Compound, Space group, Case, Theory, Remark, Result, measured
tetragonal TeO2, P-42_1m, element: O, harmonic phonons in HSE06+D3 (as a correction to r2SCAN+rVV10's), -, "minimum Γ-point optical mode frequency with the HSE06 hybrid functional (imaginary modes negative) 97 cm-1; ω_max(Γ) (HSE06, no LO-TO splitting) 819 cm-1; phonon ω_min over cell-doubling q (HSE06, < 0 if imaginary) 31 cm-1; minimum phonon frequency ω_min from the HSE06 hybrid functional (negative if imaginary, otherwise 0) 0 cm-1; upper limit of the phonon spectrum calculated with HSE06 842 cm-1; mean phonon wavenumber at the HSE06 level 339 cm-1", "TeO2 (P41212): highest zone-centre phonon = 786 cm⁻¹ (at 85 K, by Raman scattering, on a single crystal)"
BeV2O6, C2, element: V, harmonic phonons in HSE06 (as a correction to r2SCAN's), relaxed again to a volume 8% larger than its try's, "minimum Γ-point optical mode frequency with the HSE06 hybrid functional (imaginary modes negative) 69 cm-1; ω_max(Γ) (HSE06, no LO-TO splitting) 1091 cm-1; phonon ω_min over cell-doubling q (HSE06, < 0 if imaginary) 26 cm-1; upper limit of the phonon spectrum calculated with HSE06 1122 cm-1", -
orthorhombic SrScO4B, Pnma, element: Sr, harmonic phonons in HSE06 (as a correction to r2SCAN's), -, "minimum Γ-point optical mode frequency with the HSE06 hybrid functional (imaginary modes negative) 63 cm-1; ω_max(Γ) (HSE06, no LO-TO splitting) 1398 cm-1; phonon ω_min over cell-doubling q (HSE06, < 0 if imaginary) 39 cm-1; minimum phonon frequency ω_min from the HSE06 hybrid functional (negative if imaginary, otherwise 0) 0 cm-1; upper limit of the phonon spectrum calculated with HSE06 1398 cm-1; mean phonon wavenumber at the HSE06 level 453 cm-1", -
orthorhombic Al2Au2SrBa2O5, I2_12_12_1, -, harmonic phonons in HSE06 (as a correction to r2SCAN's), -, "minimum Γ-point optical mode frequency with the HSE06 hybrid functional (imaginary modes negative) 31 cm-1; ω_max(Γ) (HSE06, no LO-TO splitting) 823 cm-1; phonon ω_min over cell-doubling q (HSE06, < 0 if imaginary) 15 cm-1; minimum phonon frequency ω_min from the HSE06 hybrid functional (negative if imaginary, otherwise 0) 0 cm-1; upper limit of the phonon spectrum calculated with HSE06 834 cm-1; mean phonon wavenumber at the HSE06 level 284 cm-1", -
reidite (ZrSiO4), -, -, harmonic phonons in HSE06 (as a correction to r2SCAN's), -, "minimum Γ-point optical mode frequency with the HSE06 hybrid functional (imaginary modes negative) 202 cm-1; ω_max(Γ) (HSE06, no LO-TO splitting) 896 cm-1; phonon ω_min over cell-doubling q (HSE06, < 0 if imaginary) 112 cm-1; minimum phonon frequency ω_min from the HSE06 hybrid functional (negative if imaginary, otherwise 0) 0 cm-1; HSE06 phonon cutoff frequency ω_max 1028 cm-1; mean phonon wavenumber at the HSE06 level 482 cm-1", "highest zone-centre phonon = 887 cm⁻¹ (298 K, Raman)"
orthorhombic VGaO4, C222_1, element: V, harmonic phonons in HSE06 (as a correction to r2SCAN's), relaxed again to a volume 12% larger than its try's, "minimum Γ-point optical mode frequency with the HSE06 hybrid functional (imaginary modes negative) -21 cm-1; ω_max(Γ) (HSE06, no LO-TO splitting) 1062 cm-1; phonon ω_min over cell-doubling q (HSE06, < 0 if imaginary) 8 cm-1; minimum phonon frequency ω_min from the HSE06 hybrid functional (negative if imaginary, otherwise 0) -21 cm-1; upper limit of the phonon spectrum calculated with HSE06 1068 cm-1", -
monoclinic V2P2O7, P2_1/c, element: V, "harmonic phonons in HSE06 (as a correction to r2SCAN's, with PBEsol+U's Born charges)", -, "minimum Γ-point optical mode frequency with the HSE06 hybrid functional (imaginary modes negative) 99 cm-1; ω_max(Γ) (HSE06, no LO-TO splitting) 1227 cm-1; phonon ω_min over cell-doubling q (HSE06, < 0 if imaginary) 58 cm-1; minimum phonon frequency ω_min from the HSE06 hybrid functional (negative if imaginary, otherwise 0) 0 cm-1; upper limit of the phonon spectrum calculated with HSE06 1253 cm-1; mean phonon wavenumber at the HSE06 level 502 cm-1", -
perovskite ScPrO3, -, element: O, harmonic phonons in HSE06 (as a correction to r2SCAN's), -, "minimum Γ-point optical mode frequency with the HSE06 hybrid functional (imaginary modes negative) 93 cm-1; ω_max(Γ) (HSE06, no LO-TO splitting) 675 cm-1; phonon ω_min over cell-doubling q (HSE06, < 0 if imaginary) 74 cm-1; minimum phonon frequency ω_min from the HSE06 hybrid functional (negative if imaginary, otherwise 0) 0 cm-1; upper limit of the phonon spectrum calculated with HSE06 675 cm-1; mean phonon wavenumber at the HSE06 level 325 cm-1", -
TiReTcTe, P4/nmm, element: Te, harmonic phonons in HSE06 (as a correction to r2SCAN's), -, "minimum Γ-point optical mode frequency with the HSE06 hybrid functional (imaginary modes negative) 53 cm-1; ω_max(Γ) (HSE06, no LO-TO splitting) 319 cm-1; phonon ω_min over cell-doubling q (HSE06, < 0 if imaginary) 69 cm-1; minimum phonon frequency ω_min from the HSE06 hybrid functional (negative if imaginary, otherwise 0) 0 cm-1; upper limit of the phonon spectrum calculated with HSE06 335 cm-1; mean phonon wavenumber at the HSE06 level 187 cm-1", -
rhombohedral PaLiO3, R3c, element: O, harmonic phonons in HSE06 (as a correction to r2SCAN's), -, "minimum Γ-point optical mode frequency with the HSE06 hybrid functional (imaginary modes negative) 62 cm-1; ω_max(Γ) (HSE06, no LO-TO splitting) 779 cm-1; phonon ω_min over cell-doubling q (HSE06, < 0 if imaginary) -43 cm-1; minimum phonon frequency ω_min from the HSE06 hybrid functional (negative if imaginary, otherwise 0) -43 cm-1; upper limit of the phonon spectrum calculated with HSE06 779 cm-1", -
tetragonal GeO2, -, element: Ge, harmonic phonons in HSE06 (as a correction to r2SCAN's), -, "minimum Γ-point optical mode frequency with the HSE06 hybrid functional (imaginary modes negative) 173 cm-1; ω_max(Γ) (HSE06, no LO-TO splitting) 866 cm-1; phonon ω_min over cell-doubling q (HSE06, < 0 if imaginary) 135 cm-1; minimum phonon frequency ω_min from the HSE06 hybrid functional (negative if imaginary, otherwise 0) 0 cm-1; upper limit of the phonon spectrum calculated with HSE06 866 cm-1; mean phonon wavenumber at the HSE06 level 459 cm-1", "highest zone-centre phonon = 870 cm⁻¹ (rutile, single crystal, B2g, Raman)"
tetragonal TiCu4S4, I-42m, element: Cu, harmonic phonons in HSE06 (as a correction to r2SCAN's), -, "minimum Γ-point optical mode frequency with the HSE06 hybrid functional (imaginary modes negative) 77 cm-1; ω_max(Γ) (HSE06, no LO-TO splitting) 439 cm-1; phonon ω_min over cell-doubling q (HSE06, < 0 if imaginary) 48 cm-1; minimum phonon frequency ω_min from the HSE06 hybrid functional (negative if imaginary, otherwise 0) 0 cm-1; upper limit of the phonon spectrum calculated with HSE06 459 cm-1; mean phonon wavenumber at the HSE06 level 205 cm-1", -
monoclinic ordered Mg0.2Cd0.8O, C2/m, element: Mg, harmonic phonons in HSE06 (as a correction to r2SCAN's), -, "minimum Γ-point optical mode frequency with the HSE06 hybrid functional (imaginary modes negative) 92 cm-1; ω_max(Γ) (HSE06, no LO-TO splitting) 487 cm-1; phonon ω_min over cell-doubling q (HSE06, < 0 if imaginary) 61 cm-1; minimum phonon frequency ω_min from the HSE06 hybrid functional (negative if imaginary, otherwise 0) 0 cm-1; upper limit of the phonon spectrum calculated with HSE06 537 cm-1; mean phonon wavenumber at the HSE06 level 249 cm-1", -
cubic Cu2O, Pn-3m, element: Cu, harmonic phonons in HSE06 (as a correction to r2SCAN's), -, "minimum Γ-point optical mode frequency with the HSE06 hybrid functional (imaginary modes negative) 91 cm-1; ω_max(Γ) (HSE06, no LO-TO splitting) 626 cm-1; phonon ω_min over cell-doubling q (HSE06, < 0 if imaginary) 49 cm-1; minimum phonon frequency ω_min from the HSE06 hybrid functional (negative if imaginary, otherwise 0) 0 cm-1; upper limit of the phonon spectrum calculated with HSE06 651 cm-1; mean phonon wavenumber at the HSE06 level 271 cm-1", "highest zone-centre phonon = 605 cm⁻¹ (cuprite, single crystal, infrared reflectance with Kramers-Kronig transformation)"
monoclinic LiO, C2/m, element: O, harmonic phonons in HSE06 (as a correction to r2SCAN's), -, "minimum Γ-point optical mode frequency with the HSE06 hybrid functional (imaginary modes negative) 259 cm-1; ω_max(Γ) (HSE06, no LO-TO splitting) 562 cm-1; phonon ω_min over cell-doubling q (HSE06, < 0 if imaginary) -174 cm-1; minimum phonon frequency ω_min from the HSE06 hybrid functional (negative if imaginary, otherwise 0) -174 cm-1; upper limit of the phonon spectrum calculated with HSE06 641 cm-1", "LiO (P63/mmc): highest zone-centre phonon = 790 cm⁻¹ (powder, Raman)"
zinc-blende BeO, -, -, harmonic phonons in HSE06 (as a correction to r2SCAN's), -, "minimum Γ-point optical mode frequency with the HSE06 hybrid functional (imaginary modes negative) 732 cm-1; ω_max(Γ) (HSE06, no LO-TO splitting) 732 cm-1; lowest HSE06 phonon frequency among modes that double the primitive cell (negative if imaginary) 336 cm-1; minimum phonon frequency ω_min from the HSE06 hybrid functional (negative if imaginary, otherwise 0) 0 cm-1; upper limit of the phonon spectrum calculated with HSE06 1112 cm-1; mean phonon wavenumber at the HSE06 level 637 cm-1", "BeO (bromellite, P63mc): highest zone-centre phonon = 1097 cm⁻¹ (Raman)"